KLiS [P63/mmc] | DFT-HSE06 | theoretical band gap E_g: 3.8 eV
MgCd2ZnO4 [Amm2] | SG4 | theoretical band gap E_g: 0.4 eV
Rh₄AlGaSi₄ [C2/m] | DFT-HSE06 | theoretical band gap E_g: 0.0 eV
La₂AgNiSb₂ [P6̄m2] | HISS+SOC | theoretical band gap E_g: 0.0 eV
Br₂ICl [C2/m], +3% (001) biaxial strain | r2SCAN+D3(BJ) (remark: doubtful: it relaxed to a cell whose proportions differ from the given one's by over 8%) | theoretical band gap E_g: 1.3 eV
Rb₂SrCd₂S₄ [C2/m], -1% (001) biaxial strain | DFT-HSE06 | theoretical band gap E_g: 2.8 eV
HgMg2S2Se [R3m] | HISS+SOC | theoretical band gap E_g: 1.9 eV
W2SiGe [P2/m] | WC | theoretical band gap E_g: 0.0 eV
GaAsO₄ [C222₁] | DFT-HSE06 | theoretical band gap E_g: 5.5 eV
K₃H₂F [Immm], under 3 GPa | DD-PBE0 | theoretical band gap E_g: 7.1 eV
LiHSe [R3m] | DFT-HSE06 | theoretical band gap E_g: 3.1 eV
AuInPd [R-3m] | v2-sregTM | theoretical band gap E_g: 0.0 eV
KY₂BiO₆ [R3], under 8 GPa | GW (G0W0@HSE06) | theoretical band gap E_g: 4.3 eV
TaVGa [Imma], +1% (100) biaxial strain | HSE12s | theoretical band gap E_g: 0.0 eV
WPt₂Cu [P4/mmm], +1.5% (100) biaxial strain | HISS+SOC | theoretical band gap E_g: 0.0 eV
Pt₂AuCu₅ [I4/mmm] | DFT-r2SCAN | theoretical band gap E_g: 0.0 eV
PdNiGe [P4/nmm], under uniaxial strain of +0.5% in the [110] direction | r2SCAN+rVV10 | theoretical band gap E_g: 0.0 eV
Hf₂N [P3̄m1] | DFT-HSE06 | theoretical band gap E_g: 0.0 eV
Sc₃CoPt₂ [P4/mmm] | HISS | theoretical band gap E_g: 0.0 eV
Bi₃SbO₂Te₄ [Cm], at the lattice parameters of Bi₃SbO₂Se₄ | evGW@r2SCAN | theoretical band gap E_g: 0.8 eV
kotulskite (PdTe), under uniaxial strain of +2.4% in the [11̄00] direction | r2SCAN+rVV10 | theoretical band gap E_g: 0.0 eV [experiment: unstrained PdTe (P63/mmc): band gap = 0 eV (a metal, no gap)]
Cd₆TeS₄Se [Cm] | B1WC | theoretical band gap E_g: 1.7 eV
NaAgMgSiTe₄ [I4̄] | DFT-HSE06 | theoretical band gap E_g: 2.4 eV
Ca3SiO [Imma], -3.6% uniaxial strain along [010] | r2SCAN+D4 | theoretical band gap E_g: 0.0 eV [experiment: unstrained Ca3SiO (Imma): band gap = 0.87 eV (powder, diffuse reflectance)]
LaAgCuAl₃ [P6̄m2] | DFT-PBEsol | theoretical band gap E_g: 0.0 eV
IrAl₅ [Pmmm], (010) biaxial strain, ε_∥ = +2.4%, ε_⊥ = 0 | DFT-r2SCAN | theoretical band gap E_g: 0.0 eV
Hf₂TiGeO₈ [Cmmm] | DD-PBE0 | theoretical band gap E_g: 3.6 eV
LiScAgGa [I-4m2] | r2SCAN-L | theoretical band gap E_g: 0.0 eV
Ba₃OS₂ [P3̄m1], under uniaxial strain of +2.4% in the [11̄00] direction | DFT-r2SCAN | theoretical band gap E_g: 2.4 eV
Lu2BiAsO8 [C2], -1.2% biaxial strain in the (001) plane | DFT-HSE06 | theoretical band gap E_g: 3.2 eV
Au3CoNi2O6 [C2/m] | DFT-PBEsol (remark: not the ground state) | theoretical band gap E_g: 0.0 eV
LiSrSb [P6₃/mmc] | DD-RSH-CAM | theoretical band gap E_g: 1.3 eV